crystal  space group  system  experiment  functional  theoretical smallest direct gap [eV]
hexagonal La2O3  P-3m1  -1.6% biaxial strain in the (0001) plane  La2O3 (C-form, Ia-3): optical gap 5.6 eV (film, onset of strong absorption, UV absorption edge)  HSE  5.403
MgS  P6<sub>3</sub>mc  -  -  PBE+D3  3.454
sibirskite (BCaHO<sub>3</sub>)  -  -1% biaxial strain in the (001) plane  -  HSE06@PBE  6.716
GeN<sub>8</sub>Si<sub>5</sub>  Pm  +3% biaxial strain in the (001) plane, other dimensions held  -  GGA-PBEsol  3.658
F<sub>4</sub>InK  I-4m2  on the lattice of KGaF4  -  HSE03  5.916
Al<sub>3</sub>B<sub>2</sub>InN<sub>6</sub>  Cm  on the lattice of GaAl3B2N6  -  PBE0@PBE  3.306
GaInO<sub>3</sub>  R3c  +1.5% uniaxial strain along [0001]  unstrained GaInO3 (β-Ga2O3 type, C2/m): band gap 3.3 eV (approximate)  HSE06@PBE  3.302
1T-HfSe2  P-3m1  +1% biaxial strain in the (0001) plane  unstrained HfSe2 (1T, P-3m1): smallest direct gap 2.02 eV (reflectivity)  GW (G0W0 from PBE)  2.049
Ba<sub>2</sub>O<sub>9</sub>SrTi<sub>3</sub>  Cmmm  -  -  GGA-PBE  1.925
KMgP  P4/nmm  -4.5% biaxial strain in the (110) plane  -  HSE06@PBE  2.884
AlGa<sub>2</sub>Sb<sub>3</sub>  P3m1  -  -  GW (G0W0 from PBE)  0.736
GeO<sub>6</sub>Si<sub>2</sub>  C222  -  -  B3LYP  6.592
ScInAlGaN4  Imma  +0.8% biaxial strain in the (010) plane  -  r²SCAN  2.663
Al5PAs2Sb2  Cm  on the lattice of Ga5PAs2Sb2  -  PBEsol0  2.222
NaCl-type CaSe  -  -  smallest direct gap 4.9 eV (at an unstated temperature)  PBE0@PBE  4.839
tetragonal PbTiO3  P4mm  -0.8% biaxial strain in the (110) plane  -  mBJ  2.860